DFT results

optB88-vdW run on monoclinic Ge7 Pb3 [No. 8] finished: mean atomic volume = 30 Å3/atom
DFT-PBE run on monoclinic ordered Nb0.5Ta0.5Al3 [No. 12], -1% equibiaxial strain in (001) finished: lattice parameter a = 9.333 Å, unit cell dimension b = 3.818 Å, c lattice constant = 7.740 Å, density = 5.737 g/cm3, average nearest-neighbor distance = 2.716 Å, shortest bond length from Al to its first coordination sphere = 2.712 Å
DFT-PBEsol run on rhombohedral ordered Hf0.4Zr0.6C [No. 166], -1% [1-100] uniaxial strain finished: mean atomic volume = 12 Å3/atom
DFT-PBE run on V4FeSi [P4/mcc] finished: net magnetization = 0.0 Bohr magnetons per atom
DFT-PBE run on Zr3Hf3N8 [Imm2] finished: bulk modulus B_0 = 209 GPa
DFT-PBEsol run on monoclinic Cd1 Mn1 S1 Se1 [No. 8], -1% equibiaxial strain in (001) finished: longest S–X distance (X = first-shell neighbor) = 2.539 Å, out-of-plane strain normal to (001) = 1.275 %
MACE-MPA-0 (machine-learned potential) run on monoclinic Ge1 Si1 Ta1 [No. 8] finished: mean atomic volume = 16 Å3/atom
DFT-PBEsol run on Cl1 Na1 finished: mean atomic volume = 22 Å3/atom [expt.: volume = 22.43 Å³/atom (diffraction)]
DFT-PBEsol run on rhombohedral ordered Ga0.5Al0.5Sb [No. 160] finished: mean atomic volume = 29 Å3/atom
DFT-PBEsol run on AlB4N3Sb2 [Cm] finished: formation energy = -0.3 eV per atom
SevenNet-0 (machine-learned potential) run on TaNbO5 [Pmn21] finished: mean atomic volume = 14 Å3/atom
EAM (force field) run on Ta2W3 [C2/m] finished: minimum optical phonon frequency ω_min at the Γ point (imaginary modes negative) = 91.72 cm^-1
rigid-ion Morse (force field) run on hexagonal O2 Si1 [No. 180], at a pressure of 6 GPa finished: mean atomic volume = 13 Å3/atom [expt.: O2 Si1 (P6222) at ambient pressure: volume = 13.23 Å³/atom (diffraction)]
DFT (LDA) run on orthorhombic ordered PbS0.5Se0.5 [No. 38] finished: reciprocal of the direction-averaged inverse hole effective mass = 0.233 mₑ
DFT-r2SCAN run on hexagonal Al1 B1 Sb1 Ti6 [No. 174] finished: DOS near E_F (about ±0.2 eV) = 0.588 states/eV per atom
DFT-PBE run on monoclinic ordered ScCl1.5Br1.5 [No. 6] (remark: doubtful) finished: effective mass of electrons = 1.34 mₑ